Computed values

According to MACE-MPA-0 (machine-learned potential), Ta₂C (No. 227) has a ΔH_f of -0.5 eV per atom. Measurements on Ta2C (P-3m1) find a formation enthalpy of -210 kJ/mol (298.15 K). According to TPSS, HfSnSi2O8 (Fmm2) (remark: doubtful: it includes the strain energy of another functional's geometry) has a ΔH_f of -2.6 eV per atom. At the rev-vdW-DF2 level, Pt₃PdGeSi₃ (No. 6) (remark: doubtful: it includes the strain energy of another functional's geometry) shows a ΔH_f of -0.5 eV per atom. According to PET-OMAD-S (machine-learned potential), Sn₂W₂S₄Te₃Se (No. 156) (remark: doubtful: it includes the strain energy of another functional's geometry) has a ΔH_f of -0.2 eV per atom. At the PET-MAD-S 1.6 (machine-learned potential) level, GaAlAsSb (No. 156) shows a ΔH_f of -0.3 eV per atom. At the MACE-MPA-0+D3(BJ) (machine-learned potential) level, SrZrO₃ (No. 74) shows a ΔH_f of -3.5 eV per atom. When SrZrO3 (Pnma) is measured, the formation enthalpy is -1767.3 kJ/mol (298 K). According to PBE+D3(BJ), WMo3Te8 (Pm) has a ΔH_f of -0.2 eV per atom. At the r2SCAN+D3(BJ)-ATM level, Ru2Pt (Immm) (remark: doubtful: it includes the strain energy of another functional's geometry) shows a ΔH_f of 0.0 eV per atom. At the WC level, Sn2GeSi9 (Cm) (remark: doubtful: it includes the strain energy of another functional's geometry) shows a ΔH_f of 0.1 eV per atom. According to MACE-MPA-0 (machine-learned potential), trigonal Ti₂C (No. 166) has a ΔH_f of -0.7 eV per atom. According to DFT-PBEsol, orthorhombic FeSe₂ (remark: doubtful: it includes the strain energy of another functional's geometry) has a ΔH_f of -0.5 eV per atom. Measurements on it find a formation enthalpy of -108.7 kJ/mol (powder, 298.15 K, assessed thermochemical data). According to revPBE, α-LiAlO2 (R-3m) (remark: doubtful: it includes the strain energy of another functional's geometry) has a ΔH_f of -2.6 eV per atom. In the lab, LiAlO2 (P41212) shows a formation enthalpy of -1190 kJ/mol (298 K, Kubaschewski's thermochemical tables).